cubic perovskite EuTiO3, (001) biaxial strain, ε_∥ = +1.5%, ε_⊥ = 0 by PBEsol => maximum spin magnetic moment on a single atom 6.496 Bohr magnetons, strain energy 6.819 meV/atom, direction-averaged in-plane stress σ_ip (positive for tension) 6.450 GPa
Pt [Fm-3m] by r²SCAN => bulk modulus 266 GPa [observed: bulk modulus = 279 GPa]
Ti6SeS5 [P-6m2], (0001) biaxial strain, ε_∥ = +1.5%, ε_⊥ = 0 by PBEsol => density of electronic states g(E) within roughly 0.4 eV on either side of the Fermi level 0.628 states/eV per atom, strain energy 5.760 meV/atom, direction-averaged in-plane stress σ_ip (positive for tension) 4.347 GPa
H2CdGeO4 [Pm], -3% biaxial strain parallel to (001) by SevenNet-l3i5 (machine-learned potential) => atomic volume 9.0 Å3/atom
Bi3Fe3S8 [R-3m] by r2SCAN+rVV10 => net magnetic moment μ 0.93 μ_B/atom
BaAl2ZrO6 [P21/m], pressure: 1.5 GPa by rigid-ion Morse (force field) => atomic volume 13.1 Å3/atom
Mg2CdZnO4 [Cm] by MACE-MPA-0 (machine-learned potential) (remark: without LO-TO splitting) => ω_max(Γ) 521 1/cm
Cs2TlInF6 [Fm-3m] by PBE => ρ 5.204 g/cm³, average nearest-neighbour interatomic distance 2.434 angstrom, a-axis length 9.627 angstrom, average In-site bond length (6 nearest neighbors) 2.117 angstrom
Ti6GaAlC2 [P4/mmm] by PET-OMat-S (machine-learned potential) => formation energy -0.64 eV atom⁻¹
RhNi2Cu2 [I4/mmm] by PET-OMat-S (machine-learned potential) => bulk modulus 181 GPa
AgAuTe [Cmcm], -4.5% [001] uniaxial strain by PBE => atomic volume 25.6 Å3/atom
AgCrS2 [R3m] by PBE => atomic volume 18.4 Å3/atom [observed: volume = 18.11 Å³/atom (diffraction)]
perovskite LaLuO3, pressure: 4 GPa by rSCAN (remark: doubtful: it includes the strain energy of another functional's geometry) => enthalpy relative to the R-3c phase -49.66 meV/atom
MgHg3O4 [Pm] by SevenNet-0+D3(BJ) (machine-learned potential) => lowest ω_opt(Γ) (< 0 if imaginary) 14.13 1/cm
BeAl [P-6m2], pressure: 2 GPa by SevenNet-0 (machine-learned potential) => atomic volume 12.5 Å3/atom
SnGeSi2O8 [Pm], -2% biaxial strain parallel to (010) by LDA => theoretical energy gap 2.96 eV